{"compound": "Sc5N4", "space_group": "R-3m", "method": "r2SCAN meta-GGA", "crystallographic density D_x [g/cm³]": 4.01, "energy relative to competing phases [meV per atom]": 16, "cohesion energy [eV/atom]": 6.31, "total DOS at the Fermi energy [per eV per atom]": 0.28}
{"compound": "Cr2NaO4", "space_group": "P21/m", "method": "r2SCAN+U", "E_form [eV/atom]": -2.17}
{"compound": "Cu7Ag2O8", "space_group": "C2/m", "method": "r2SCAN meta-GGA", "remark": "the magnetic order is undecided", "largest atom-resolved magnetic moment [Bohr magnetons]": 0.58, "magnetic polarization J [T]": 0.00, "magnitude of the spin polarisation of the Fermi-level density of states [%]": 0.0}
{"compound": "MoCrB8", "space_group": "P2/m", "method": "DFT (PBE)", "E_form [eV/atom]": -0.23}
{"compound": "CuCrO5P", "space_group": "C2/c", "method": "r2SCAN+U", "E_form [eV/atom]": -2.06}
{"compound": "lithium metasilicate", "space_group": "Cmc21", "method": "AFQMC on cohesion (with the RPA's size correction)", "AFQMC cohesive energy [eV/atom]": 5.50, "correlation share of E_coh [%]": 30}
{"compound": "Ag2SrSiSe4", "space_group": "I-42m", "method": "HSE06 hybrid DFT", "calculated E_g^dir [eV]": 1.78, "crystallographic density D_x [g/cm³]": 5.30, "energy relative to competing phases [meV per atom]": -6}
{"compound": "Mn2GeTe3", "space_group": "P63/mmc", "method": "r2SCAN+rVV10", "largest atom-resolved magnetic moment [Bohr magnetons]": 4.37, "magnetic polarization J [T]": 0.00, "min(E_non-FM) − E_FM [meV per magnetic atom]": -84}
{"compound": "Be4La2O7", "space_group": "P312", "method": "r2SCAN meta-GGA", "E_form [eV/atom]": -3.15}
{"compound": "PbBaTe2", "space_group": "R-3m", "method": "r2SCAN+rVV10", "average volume per atom [Å3/atom]": 38.6}
{"compound": "NbGdN2S", "space_group": "Cmcm", "method": "DFT (PBE)", "net spin moment [μB/atom]": 0.00}
{"compound": "silicon carbide", "space_group": "Pmn21", "experimental value": "SiC (R3m): volume 10.35 Å³/atom (diffraction)", "method": "DFT (PBE)", "average volume per atom [Å3/atom]": 10.7}
{"compound": "EuB2O3F2", "space_group": "P321", "method": "r2SCAN+U, with Eu²⁺ and U = 5 eV", "bottom of the unoccupied 4f states (r2SCAN+U) [eV]": 13.4, "highest filled 4f level in r2SCAN+U [eV]": 2.6}
{"compound": "Mn2OIBr", "space_group": "I4mm", "method": "r2SCAN meta-GGA", "average volume per atom [Å3/atom]": 24.0}
{"compound": "Co2Cs3O5", "space_group": "C2/m", "method": "r2SCAN meta-GGA", "calculated energy band gap [eV]": 1.25}
{"compound": "Co2TcW2Si", "space_group": "Cmcm", "method": "r2SCAN meta-GGA", "crystallographic density D_x [g/cm³]": 13.27, "energy relative to competing phases [meV per atom]": 91, "cohesion energy [eV/atom]": 6.16, "total DOS at the Fermi energy [per eV per atom]": 0.89}
{"compound": "TiCrO3", "space_group": "R3c", "method": "r2SCAN+rVV10", "crystallographic density D_x [g/cm³]": 4.83, "cohesion energy [eV/atom]": 6.23}
{"compound": "A15 trichromium silicide", "experimental value": "volume 11.81 Å³/atom (diffraction)", "method": "r2SCAN meta-GGA", "average volume per atom [Å3/atom]": 11.5}
{"compound": "Be2Ti5B4", "space_group": "P-4m2", "method": "r2SCAN meta-GGA", "crystallographic density D_x [g/cm³]": 4.18, "energy relative to competing phases [meV per atom]": 50, "cohesion energy [eV/atom]": 5.74, "total DOS at the Fermi energy [per eV per atom]": 0.31}
{"compound": "Ti2AlRbO6", "space_group": "Cmcm", "method": "r2SCAN+rVV10", "net spin moment [μB/atom]": 0.00}
{"compound": "Mo2NaO4", "space_group": "P-1", "method": "r2SCAN+U", "calculated energy band gap [eV]": 1.52}
{"compound": "SbPH3Cl3", "space_group": "P21/m", "method": "r2SCAN+D4", "average volume per atom [Å3/atom]": 21.4}
{"compound": "potassium metatitanate", "space_group": "Cmc21", "system": "spin-restricted", "experimental value": "K2TiO3 (Cmcm): density 3.1 g/cm³", "method": "r2SCAN+U", "crystallographic density D_x [g/cm³]": 2.52}
{"compound": "CrMnO3", "space_group": "Cc", "method": "r2SCAN meta-GGA", "E_form [eV/atom]": -2.23}